Compound, Symmetry, Case, Theory, Remark, Result, experimental value
ordered GaP₀.₄Sb₀.₆, R3m, -, DFT-PBEsol, -, formation energy -0.16 eV/atom, -
Nb3Au, Pm-3n, "Bi substituting for Nb, 1 in 24", AM05, -, density of states within about 0.4 eV of the Fermi level 1.078 states/eV per atom, -
Ag₃Pt, I4/mmm, "(100) surface plane, 8.1 Å thick film", vdW-DF3-opt1, doubtful: it includes the strain energy of another functional's geometry, surface energy 1.42 J/m2, -
Rh₃Ir₃Sc₂B₄, P2/m, "Fe_Rh defect (site 1 of 3), site fraction 1/6", DFT-HSE06, -, density of states within about 0.4 eV of the Fermi level 0.198 states/eV per atom; spin polarisation near the Fermi level -0.05 %; net spin moment of the cell 1.355 μB; largest spin moment on one atom 2.037 μB, -
CdPb₂Te₃, P3̄m1, "neutral v_Cd defect, 24-atom cell, μi = μi(pure element)", r2SCAN+rVV10, -, formation energy 1.93 eV, -
AgScFr₂Cl₆, Fm3̄m, -, PET-MAD-S 1.6+D3(BJ) (machine-learned potential), -, formation energy -2.16 eV/atom, -
NbTa₂TiC₄, I4̄m2, "(100) surface plane, 4.4 Å thick film", DFT-HSE06, -, computed band gap 0.00 eV, -
ScNaAs₂O₇, C2, -, DFT-r2SCAN, -, computed widest gap near the Fermi level 4.622 eV; computed gap between filled and empty levels 4.622 eV, -
hexagonal MnCoGe, P63/mmc, -, r2SCAN+rVV10, -, density of states within about 0.4 eV of the Fermi level 0.469 states/eV per atom; spin polarisation near the Fermi level -7.94 %; largest spin moment on one atom 3.635 μB, "ordered moment = 2.4 μB (hexagonal Ni2In-type, for Mn, NMR)"
NiCoTi₂Si₂, Pmc2₁, "neutral Ni_Ti defect (next to 4 Co, 2 Ni and 5 Si), periodic cell with 24 atoms", DFT-r2SCAN, "doubtful: the average over energy may be far from the value at the Fermi level itself, and can even change the other way", density of states within about 0.4 eV of the Fermi level 0.716 states/eV per atom, -
Cu₄Pd₅W, P4/mmm, "neutral v_W defect, 40-atom cell, μi = μi(pure element)", DFT-r2SCAN, -, formation energy 1.72 eV, -
Co₅Mo, P6̄2m, "(101̄0) surface plane, 3.8 Å thick film", DFT-r2SCAN, -, surface energy 2.66 J/m2, -
GaPt₂Ti₃, P4/mmm, "neutral v_Ga defect, periodic cell with 24 atoms", DFT-HSE06, -, density of states within about 0.4 eV of the Fermi level 0.727 states/eV per atom, -
Ni₅Pt₄Mn, P4/m, "(110) surface plane, 8.4 Å thick film", DFT-r2SCAN, -, net magnetic moment 1.01 μB/atom, -
Sn₂Zr₆O, P4/mnc, "neutral Sn_Zr defect (14-fold site), periodic cell with 36 atoms", DFT-r2SCAN, -, density of states within about 0.4 eV of the Fermi level 0.676 states/eV per atom, -
AgBaSeF, P4/nmm, -, DFT-PBEsol, -, computed band gap 1.27 eV, -
Sn₈Cu₇Au, P2/m, "In_Sn defect (site 3 of 3), site fraction 1/16", PET-MAD-S 1.6 (machine-learned potential), -, substitution energy -0.10 eV, -
Bi₂Ca₃NaH, Immm, "(100) surface plane, 4.6 Å thick film", DFT-HSE06, -, computed smallest direct gap 1.407 eV, -
CaCuBi, Pnma, -, DFT-HSE06, doubtful: it includes the strain energy of another functional's geometry, formation energy -0.59 eV/atom, -
Rh₂MgSrGe₂, P4mm, "As_Ge defect (site 1 of 2), site fraction 1/8", MACE-MPA-0 (machine-learned potential), -, substitution energy -0.12 eV, -
Ti₇WSi₅Ge₃, Pm, -, DFT-PBEsol, -, density of states within about 0.4 eV of the Fermi level 0.630 states/eV per atom, -
Ge3SSeTe, P1, "neutral S vacancy (site 1 of 2), 36-atom cell", HSE12s, -, computed widest gap near the Fermi level 0.321 eV; computed gap between filled and empty levels 0.321 eV, -
CoPt, P4/nmm, "(110) surface, 7.6 Å film", DFT-HSE06, -, work function 4.78 eV, -
Zn₂Au₃Sr, P6/mmm, -, DFT-PBEsol, -, elastic constant C33 149.4 GPa; elastic constant C44 37.18 GPa; Poisson's ratio (Hill average) 0.364, -
Zn₃PtSr₂Ge₄, P4̄m2, "neutral Pt_Ge defect (site 1 of 3), periodic cell with 30 atoms", DFT-r2SCAN, -, mean outward shift of the defect site's first shell of neighbours 0.004 Å; largest shift of a host atom 0.238 Å, -
PtRu₆Ta₅, C2/m, "neutral v_Ru defect (next to 1 Pt, 5 Ru and 7 Ta), 24-atom cell, μi = μi(pure element)", DFT-HSE06, doubtful: it includes the strain energy of another functional's geometry, formation energy 2.53 eV, -
osmium disilicide, Cmce, "(001) surface plane, 10.3 Å thick film", DFT-r2SCAN, -, surface energy 2.19 J/m2, -
Pd₂PtHf, P4/mmm, -, PET-MAD-S 1.6 (machine-learned potential), -, shear modulus (Hill average) 77.49 GPa; Young's modulus (Hill average) 202.2 GPa; elastic constant C11 260.8 GPa; elastic constant C12 141.4 GPa; elastic constant C13 125.5 GPa; elastic constant C33 250.2 GPa, -
AgCdInSe3, Cm, "(010) surface, 4.3 Å film", DFT-r2SCAN, -, surface energy 0.29 J/m2, -
Ti2CoCu3Al2, Pm, "Zn substituting for Al (5-fold site), 1 in 8", DFT-HSE06, -, substitution energy 0.68 eV, -
Ru3Sn2S2, R-3m, "neutral Sn-on-Ru antisite, 28-atom cell", HISS, -, density of states within about 0.4 eV of the Fermi level 0.351 states/eV per atom, -
Ga₄CaO₇, C2/c, "Sn_Ga defect (site 1 of 2), site fraction 1/8", DFT-HSE06, -, computed widest gap near the Fermi level 3.839 eV; computed gap between filled and empty levels 0.000 eV, -